PrTiGe (P4/nmm): calculated and measured properties

### Lattice constant c
| source | value | notes |
|---|---|---|
| expt. | 7.913 Å | powder X-ray diffraction |
| expt. | 7.872 Å | diffraction |
| GGA-PBEsol | 7.767 Å | calculated |

### Lattice constant a
| source | value | notes |
|---|---|---|
| expt. | 4.117 Å | diffraction |
| expt. | 4.136 Å | powder X-ray diffraction |
| GGA-PBEsol | 4.032 Å | calculated |

### Volume
| source | value | notes |
|---|---|---|
| expt. | 22.24 Å³/atom | diffraction |
| GGA-PBEsol | 21.05 Å³/atom | calculated |
| PET-OMat-S (machine-learned potential) | 23 Å³/atom | calculated |
| SevenNet-l3i5 (machine-learned potential) | 22.99 Å³/atom | calculated |
| r²SCAN | 23.13 Å³/atom | calculated |
| LDA | 21.25 Å³/atom | calculated |